1. Ba$_2$LiAgHfS$_5$ (P$\bar{1}$): r2SCAN mean electron effective mass 0.52 m_e
2. Sc2TiZnN (P4/mmm), neutral N vacancy, 30-atom cell: WC density of states within about 0.4 eV of the Fermi level 0.701 states/eV per atom
3. W3ReS7Se (P3m1), S-site Te (site 7 of 7), sublattice concentration 1/21: r2SCAN+D3(BJ) substitution energy 1.6 eV
4. LaZrPd2Sb2 (P-3m1): PET-OMat-S (machine-learned potential) bulk modulus 92 GPa
5. UB2O6 (C2/c): PBEsol+U+D4 volume 13 Å³/atom; vs measured: volume 12.85 Å³/atom (diffraction)
6. CsRbAuP(010) surface (Ama2), 19.0 Å slab: r2SCAN+D4 surface energy 0.5 J/m2
7. Co3PdNi2 (P3m1), (11-20) surface, 5.1 Å film: SOGGA computed band gap 0.0 eV
8. BaMo$_3$Se$_3$(10$\bar{1}$0) surface (P6$_3$/m), 7.7 Å slab: PBEsol surface energy 0.4 J/m2
9. Sc$_3$NiAl$_3$Si$_2$, (10$\bar{1}$0) surface slab, film thickness ~11 Å, plane indexed on the ordered lattice: PBEsol work function 3.5 eV
10. Ir$_4$PtAl$_5$ (P4/mmm): PBEsol bulk modulus 235 GPa
11. Sc$_3$Ir$_2$CoSn$_3$ (P$\bar{6}$2m), neutral tin vacancy defect (VSn), periodic cell with 27 atoms: r2SCAN+rVV10 density of states within about 0.4 eV of the Fermi level 0.477 states/eV per atom, spin polarisation near the Fermi level -6.49 %, net spin moment of the cell 1.706 μB, largest spin moment on one atom 0.832 μB
12. RhNi3 (P63/mmc), (0001) surface, 8.2 Å film: v2-sregTM (remark: doubtful) density of states within about 0.2 eV of the Fermi level 1.295 states/eV per atom